Simulation summary

cubic MgO (magnesium oxide) (space group Fm-3m) by DFT (LDA) → volume 9 Å³ per atom; vs expt.: volume = 9.28 Å³/atom (77 K, diffraction)
monoclinic Zr2TiSe3Te3 (space group Cm), Br atom occupying a Se lattice site (next to 3 Zr), 1-in-9 replacement by DFT (r2SCAN) → density of states within about 0.4 eV of the Fermi level 0.376 states/eV per atom
monoclinic magnesium lead sulfide MgPbS2 (space group C2/m), (100) surface, t_film = 5.6 Å by hybrid DFT (HSE06) → surface energy 0.1 J/m²
hexagonal CsPo (space group P6_3/mmc), (11-20) surface, t_film = 6.2 Å by PBEsol+D3 → surface energy 0.3 J/m²